Computed values

At the GGA-PBEsol level, LiCuClBr (P3m1, #156) shows a computed band gap of 1.3 eV.

At the r2SCAN+D3(BJ) level, antimony on the tantalum site in tantalum iridium oxide TaIrO4 (Pmn21, #31) (12.5% Sb) shows a density of electronic states g(E) within roughly 0.4 eV on either side of the Fermi level of 0.238 states/eV per atom.

At the GGA-PBEsol level, the Hf-Zr-In compound HfZrIn2 (P21/m, #11) shows a min. internuclear distance of 2.801 Å.

According to LAK, the (010) surface of lead cadmium selenide Pb3Cd2Se5 (C2/m, #12) (12.0 Å film) has an ionisation energy of 4.8 eV.

According to GGA-PBE, the Co-Au-In-Al compound CoAuIn2Al2 (R-3m, #166) has an E_form of -0.2 eV/atom.

At the r2SCAN+SOC level, the (11-20) surface of ZnSiBi2 (R3m, #160) (9.0 Å film) shows a work function of 4.2 eV.

Experiment gives Sc2O3 (cubic, Ia-3) a band gap of 6.0 eV. At the HSE03 level, Sc2O3 (R-3) shows a computed band gap of 5.7 eV.

At the MACE-MPA-0 (machine-learned potential) level, the magnesium zinc oxide MgZn5O6 (P31m, #157) shows an E_form of -1.8 eV/atom.

At the HSE06 level, TiSiN2O (Cm, #8) shows a computed band gap of 3.4 eV.

According to PBE+D3(BJ), the (11-20) surface of rubidium lithium oxide RbLiO (P63/mmc, #194) (5.1 Å film) (remark: doubtful: it includes the strain energy of another functional's geometry) has a surface energy per unit area of 0.6 J/m².

At the r²SCAN level, Sr substituting for K in KAgO2 (Cmcm) (25% Sr) shows a total spin moment per cell of 0.999 Bohr magnetons and a maximum spin magnetic moment on a single atom of 0.208 Bohr magnetons.

At the LDA level, Ga3P3H2 (R3m, #160) shows a volume of 17 A^3/atom.

When ZnGeP2 (I-42d) is measured, the volume is 20.05 Å³/atom (diffraction). At the MACE-MPA-0 (machine-learned potential) level, chalcopyrite zinc germanium diphosphide (I-42d, #122) shows a volume of 21 A^3/atom.

According to r²SCAN, the scandium indium gallium oxide ScIn2GaO6 (R3, #146) (remark: doubtful: it includes the strain energy of another functional's geometry) has an E_form of -2.4 eV/atom.

At the GGA-PBE level, a (001)-oriented film of lutetium monobismuthide (LuBi) (about 12 Å thick, with Sb for the outermost Bi) shows a work function of 4.0 eV.

According to LDA, the Co-Au-In compound CoAuIn2 (Cmmm, #65) (remark: doubtful: it includes the strain energy of another functional's geometry) has an E_form of 0.0 eV/atom.

According to GGA-PBE, the scandium aluminum gallium oxide ScAl3Ga4O12 (R3, #146) (remark: doubtful: it includes the strain energy of another functional's geometry) has an E_form of -2.4 eV/atom.

According to GGA-PBE, the Ni-In compound Ni2In3 (P-3m1, #164) has a density of electronic states g(E) within roughly 0.4 eV on either side of the Fermi level of 0.343 states/eV per atom.

At the r²SCAN level, the (100) surface of tetragonal zirconium oxide (5.4 Å film) shows an ionisation energy of 5.0 eV.

In experiments on unstrained BiTeCl (polar hexagonal layered, P63mc), the band gap is 0.7 eV (optical spectroscopy). At the PBEsol+D3 level, bismuth tellurium chloride (BiTeCl) (P63mc, #186) (under -1% of biaxial strain in the (0001) plane (on the ordered crystal's own axes)) shows a computed widest gap in the density of states around E_F of 1.224 eV and a computed HOMO-LUMO energy gap ΔE_HL of 1.224 eV.

At the PET-OMat-S+D3(BJ) (machine-learned potential) level, a neutral vacant selenium site (site 1 of 2) in Ga4Te2SeS (P3m1, #156) (48-atom cell, from the pure elements) shows a ΔE_f of 3.0 eV.

According to revPBE, the Hf-Mo compound HfMo2 (Fd-3m, #227) has a density of electronic states g(E) within roughly 0.4 eV on either side of the Fermi level of 0.566 states/eV per atom.

According to GGA-PBE, silicon on the gallium site (next to 4 Li, 1 Pd and 3 Pt) in Li-Pt-Pd-Ga compound Li4PtPdGa2 (R3m, #160) (1 in 8) has a substitutional energy of -0.1 eV.

According to GGA-PBEsol, the indium aluminum gallium oxide In2AlGaO6 (Cm, #8) has a volume of 11 A^3/atom.